{"compound": "HfSi₂O₆", "space_group": "C2", "method": "HSE06@PBE", "calculated Eg (direct) [eV]": 6.999}
{"compound": "HfZrS3Se", "space_group": "P3m1", "system": "+3.6% biaxial strain in the (0001) plane", "method": "PBE+D3(BJ)", "elastic strain energy [meV/atom]": 26.11, "mean biaxial stress (tension positive) [GPa]": 4.986}
{"compound": "YSc₂In₂N₅", "space_group": "Imm2", "system": "under uniaxial strain of -1% in the [100] direction", "method": "DFT-PBE", "hole effective mass (harmonic mean over directions) [m0]": 0.392, "elastic strain energy [meV/atom]": 1.269, "axial stress under uniaxial loading (tensile positive) [GPa]": -3.057}
{"compound": "HfZrSe₂Te₂", "space_group": "P2/m", "system": "under uniaxial strain of -1.2% in the [001] direction", "method": "r2SCAN+D3(BJ)", "volume [Å3/atom]": 28.2}
{"compound": "MgCuAl₄O₈", "space_group": "F-43m", "method": "MACE-MPA-0 (machine-learned potential)", "remark": "without LO-TO splitting", "highest optical phonon frequency at Γ [cm⁻¹]": 725}
{"compound": "MoN", "space_group": "P63/mmc", "system": "-1% biaxial strain in the (0001) plane", "method": "PBE+rVV10L", "calculated bandgap energy [eV]": 0.00, "experiment": "unstrained MoN (P63mc): band gap 0 eV (a metal, no gap)"}
{"compound": "ScTiH₄", "space_group": "R-3m", "method": "PET-MAD-S 1.6 (machine-learned potential)", "volume [Å3/atom]": 8.0}
{"compound": "ordered Sn₀.₂₅Ge₀.₇₅", "space_group": "I-42d", "method": "DFT-PBE", "volume [Å3/atom]": 26.8}
{"compound": "RuCuTi2", "space_group": "P4/mmm", "method": "DFT-PBEsol", "Debye temperature ΘD from the average sound velocity [K]": 405.6}
{"compound": "PbSn₄Se₅", "space_group": "I4/mmm", "method": "DFT-PBEsol", "cell length a [Å]": 4.226, "lattice parameter c [Å]": 29.90, "ρ [g/cm3]": 6.697, "mean nearest-neighbor separation [Å]": 2.964}
{"compound": "YGa₃", "space_group": "P6₃/mmc", "method": "DFT-PBEsol", "remark": "doubtful", "mean nearest-neighbor separation [Å]": 2.817}
{"compound": "MgGeO₂", "space_group": "P4mm", "method": "rev-vdW-DF2", "CBM effective mass [m0]": 0.60}
{"compound": "InAl2P3", "space_group": "P3m1", "method": "DFT-PBE", "hole effective mass (harmonic mean over directions) [m0]": 0.307, "arithmetic mean of the Voigt and Reuss shear moduli [GPa]": 41.09, "Young's modulus E in the Hill approximation [GPa]": 104.0, "C11 [GPa]": 135.5, "C12 [GPa]": 46.21}
{"compound": "FePd₆Au", "space_group": "P4/mmm", "method": "DFT-PBE", "magnetic moment per atom [μB per atom]": 0.61}
{"compound": "ZrVSi₂", "space_group": "Pmc2₁", "method": "vdW-DF-cx", "remark": "doubtful: it includes the strain energy of another functional's geometry", "E_form [eV per atom]": -0.58}
{"compound": "GeSi₅", "space_group": "Imm2", "method": "Tersoff (force field)", "volume [Å3/atom]": 20.4}